ScYN2 (C2)
functional: r²SCANh
computed direct band gap: 1.580 eV

HfNiGe (P4/nmm)
functional: MACE-MPA-0 (machine-learned potential)
elastic constant C$_{44}$: 72.03 GPa
Poisson's ratio (Hill): 0.299
longitudinal wave speed c$_{L}$ in a polycrystal: 4.703 km/s
polycrystalline shear wave velocity: 2.517 km/s
Θ$_{D}$ (elastic): 333.6 K

Zr$_{2}$TiPb$_{3}$O$_{9}$ (Cmmm, orthorhombic)
functional: r2SCAN
maximum distance from O to its first-shell neighbors: 2.188 Å

CsVBr3 (P63/mmc), +4.5% biaxial strain in the (10-10) plane
functional: HSE06+D3(BJ)
remark: not the ground state
maximum local spin moment: 2.571 Bohr magnetons
observed: unstrained CsVBr3 (P63/mmc): ordered moment = 1.87 μB (for V, at a low temperature, by neutron scattering)

Ca$_{2}$Si (Fm$\bar{3}$m, cubic)
functional: HSE06
computed direct band gap: 1.075 eV
observed: Ca2Si (Pnma): band gap = 0.9 eV (298 K)

Al$_{2}$YLaO$_{6}$ (P4/mmm, tetragonal)
functional: PBEsol
remark: doubtful
hole effective mass m$_{h}$* harmonically averaged over directions: 0.805 mₑ

Fe2Ga3Al3 (P2/m), +1.5% biaxial strain in the (001) plane, other dimensions held
functional: PBE
remark: doubtful
hole effective mass m$_{h}$* harmonically averaged over directions: 1.204 mₑ
E$_{strained}$ − E$_{unstrained}$: 5.239 meV per atom

SnCdCu$_{2}$O$_{4}$ (P$\bar{3}$m1, trigonal), under 3 GPa pressure
functional: PBE+D3(BJ)
remark: doubtful
minimum distance from Cu to its nearest neighbors: 2.049 Å
maximum distance from Cu to its first-shell neighbors: 2.049 Å

6H-SiC (P6$_{3}$mc, hexagonal), initialized in form 2 of P63mc
functional: SevenNet-l3i5+D3(BJ) (machine-learned potential)
volume per atom: 10.3 Å^3/atom
observed: volume = 10.36 Å³/atom (6-layer polytype, diffraction)

ordered W$_{0.25}$Mo$_{0.75}$Te$_{2}$ (Imm2, orthorhombic), ε_[001] = +1%, uniaxial
functional: rev-vdW-DF2
E$_{strained}$ − E$_{unstrained}$: 0.885 meV per atom
axial stress under uniaxial loading (tensile positive): 1.157 GPa

ZrTi3N4 (Cmmm), +0.8% biaxial strain in the (001) plane
functional: r2SCAN
maximum distance from Ti to its first-shell neighbors: 2.186 Å
out-of-plane strain ε$_{⊥}$ for the (001) orientation: -0.506 %

CoFeMn$_{2}$ (P4/mmm, tetragonal), ε_[001] = -2%, uniaxial
functional: PBEsol
lattice parameter along the a axis: 2.808 Å
lattice parameter c: 5.481 Å
volumetric mass density: 8.632 g cm⁻³
average nearest-neighbor distance: 2.408 Å
minimum distance from Fe to its nearest neighbors: 2.402 Å
maximum distance from Fe to its first-shell neighbors: 2.402 Å

Al$_{3}$NiPt (P3m1, trigonal)
functional: CHGNet 0.3.0 (machine-learned potential)
volume per atom: 15.1 Å^3/atom

Ni$_{3}$PdGeSi (Pmma, orthorhombic), under 6 GPa pressure
functional: r2SCAN
average DOS within approximately ±0.4 eV of the Fermi level: 0.515 states/eV per atom

Mn2SeTe (P-4m2)
functional: PET-OMat-S (machine-learned potential)
remark: not the ground state
bulk modulus B: 33 GPa

Cr3SnN (R-3m)
functional: MACE-MPA-0 (machine-learned potential)
volume per atom: 11.7 Å^3/atom